First-principles data

Q: What does DFT (LDA) give for HfTa2ZrSi4 (space group Pmm2) (+2% biaxial strain in the (001) plane)?
A: The calculated Eg is 0.00 eV.

Task: estimate the HSE06@PBE result for w-boron nitride (+0.8% biaxial strain in the (11-20) plane).
Answer: calculated Eg 6.56 eV
Experimentally, unstrained BN (h-BN, P63/mmc) has a band gap of 6.1 eV.

Q: What does DFT-r2SCAN give for C2PdRb2 (space group #164) (+1.5% biaxial strain in the (0001) plane)?
A: The calculated Eg is 1.62 eV.
In experiments on C2PdRb2 (P-3m1), the optical gap is 2.77 eV (at the absorption edge's inflection point, at an unstated temperature, by diffuse reflectance, on a powder).

Task: estimate the HSE06@PBE result for a sheet of Al8Te2Se5S.
Answer: calculated Eg 2.47 eV

Q: What does DFT-HSE06 give for ordered Hf0.25Ti0.75O2 (space group #8) (+6.75% shear strain between [100] and [010])?
A: The calculated Eg is 4.48 eV.

Task: estimate the HSEsol result for TaAs (tantalum monoarsenide) (space group #194).
Answer: calculated Eg 0.00 eV

Q: What does DFT (LDA) give for AgTaO3 (silver tantalate) (space group #167)?
A: The calculated Eg is 1.64 eV.

Q: What does SCAN give for ordered Cd0.5Mg0.25Zn0.25Te (space group #17)?
A: The calculated Eg is 1.58 eV.